Task: estimate the r2SCAN meta-GGA result for In5Bi3 [I4/mcm] (at a pressure of 4 GPa).
Answer: a-axis lattice constant 8.255 Å, unit-cell parameter c 12.59 Å, density 9.298 g cm⁻³, mean nearest-neighbour distance 3.129 Å, smallest first-neighbour distance of indium 3.117 Å and distance from In to its farthest first-shell neighbor 3.800 Å
As measured, In5Bi3 (I4/mcm) at ambient pressure has a = 8.544, c = 12.68 Å (X-ray powder diffraction).

Q: What does DFT (PBEsol) give for Sr2ScNbO6 [Pmm2] (remark: doubtful)?
A: The direction-averaged hole mass m_h (harmonic mean) is 1.551 mₑ.